Calculated properties

Formula; Space group; System; lab value; Method; Remark; Result
MoSe2; -; sheet, two layers, turned 180°, Se over Se; -; HSE06@PBE; -; computed minimum direct band gap 2.180 eV
NbTaPSbS2; Pm; superlattice with a 2 + 2 repeat; -; revPBE; doubtful: the average over energy may be far from the value at the Fermi level itself, and can even change the other way; electronic DOS in a window of about ±0.4 eV centered on the Fermi energy 0.379 states/eV per atom
Ba4TeSe3; Pm-3m; -; -; PET-OMat-S (machine-learned potential); -; mean atomic volume 39.3 Å^3/atom
NbTaCN; Pmm2; superlattice with a 2 + 2 repeat; -; DFT-PBE; -; "ρ 11.07 g cm⁻³; average nearest-neighbour interatomic distance 2.243 Å; cell parameter a 2.875 Å; b-axis lattice constant 3.009 Å; c-axis lattice parameter 10.39 Å; average distance from Nb to its 6 nearest neighbors 2.258 Å"
hcp Hf; P63/mmc; -; -; DFT-PBE; -; c-axis resistivity–mean free path product 11.79 10⁻¹⁶ Ω m²
rutile TiO2; P42/mnm; -; density 4260 kg/m³ (rutile, 298 K), a = 4.593 Å (rutile); DFT-PBEsol; -; "ρ 4.270 g cm⁻³; average nearest-neighbour interatomic distance 1.944 Å; cell parameter a 4.594 Å; c-axis lattice parameter 2.943 Å; average distance from Ti to its 6 nearest neighbors 1.955 Å"
Sb2SeTe2; -; 2D sheet; -; DFT-PBEsol; doubtful: it includes the strain energy of another functional's geometry; ΔEf -0.12 eV per atom
TaTiNb2Re4; P21/m; 2 + 2 superlattice; -; DFT-PBEsol; -; mean atomic volume 15.6 Å^3/atom
cubic GaLaO3; -; -; GaLaO3 (Pnma): volume 11.78 Å³/atom (diffraction); DFT-PBEsol; -; mean atomic volume 11.6 Å^3/atom
AlGaSb2 (aluminum gallium antimonide); P3m1; -; -; MACE-MPA-0 (machine-learned potential); -; ΔEf -0.17 eV per atom
HfZrCo4; F-43m; 1 + 1 superlattice; -; PET-OMat-S (machine-learned potential); -; mean atomic volume 13.6 Å^3/atom
InS (indium sulfide); -; 2D sheet, bilayer, 180° twist, S on top of S; -; LDA+SOC; -; computed minimum direct band gap 1.433 eV
FeNiB2 (iron nickel boride); Pmc21; -; -; DFT-PBEsol; -; ΔEf -0.40 eV per atom
Pt2La2SiGe; Imm2; superlattice with a 1 + 1 repeat; -; DFT-r2SCAN; -; "ρ 9.404 g cm⁻³; average nearest-neighbour interatomic distance 2.696 Å; cell parameter a 4.251 Å; b-axis lattice constant 4.315 Å; c-axis lattice parameter 14.80 Å; average distance from Ge to its 3 nearest neighbors 2.539 Å"
BiSbSeTe2; -; 2D sheet, two monolayers in the same orientation, tellurium above antimony; -; PBE+D3(BJ); doubtful; ionisation energy 4.87 eV
Ag2Cu2NiPdSn2; Pm; 3 + 3 superlattice; -; DFT-PBE; -; electronic DOS in a window of about ±0.4 eV centered on the Fermi energy 0.444 states/eV per atom